Simulation summary

SrMgAg$_5$ [No. 119], (001) plane strained biaxially by +0.5% by HSE06 hybrid DFT -> volume per atom 21.5 A^3/atom
Pd$_6$SbTe$_2$ [No. 107] by r2SCAN meta-GGA -> volume per atom 19.2 A^3/atom
AgCdAlTe3 [Cm], +1.6% biaxial strain in the (001) plane by PET-MAD-S 1.6 (machine-learned potential) -> volume per atom 32.6 A^3/atom
ZrNbCAs [P-3m1], +2.4% biaxial strain in the (10-10) plane by DFT (PBEsol) -> volume per atom 15.3 A^3/atom
LaCo$_2$Ga$_2$ [No. 129] by HSE06 hybrid DFT -> volume per atom 16.9 A^3/atom
Co$_2$Cu$_3$ [No. 166] by r2SCAN meta-GGA -> volume per atom 11.2 A^3/atom
Sn3CdO4 [Amm2] by rVV10 -> volume per atom 18.3 A^3/atom
Cd$_3$AlGa$_2$Bi$_3$Te$_3$ [No. 9] by DFT (PBEsol) -> volume per atom 33.0 A^3/atom
Mo$_2$Ga$_2$C [No. 194], [0001] axis strained uniaxially by +1.6% by r2SCAN meta-GGA -> volume per atom 14.6 A^3/atom
Zr$_3$Pd$_3$Al$_2$Ga [No. 38], ordered Amm2 structure with 33% unlike-atom pairs by r2SCAN meta-GGA -> volume per atom 17.6 A^3/atom
V3Ag [Pm-3m] by DFT (PBEsol) -> volume per atom 14.0 A^3/atom
NbV$_2$Ge [No. 40] by r2SCAN meta-GGA -> volume per atom 14.6 A^3/atom
BeHgGe$_2$P$_4$ [No. 40] by r2SCAN meta-GGA -> volume per atom 19.8 A^3/atom
Ti$_2$TaMo$_5$ [No. 131] by N12 -> volume per atom 15.6 A^3/atom
Fe$_6$Co$_2$PtNi [No. 99] by HSE06 hybrid DFT -> volume per atom 12.5 A^3/atom
L12 Fe$_3$Ge, [001] axis strained uniaxially by +2% by DFT (PBEsol) -> volume per atom 11.6 A^3/atom [measured: unstrained Fe3Ge (P63/mmc): volume = 12.21 Å³/atom (diffraction)]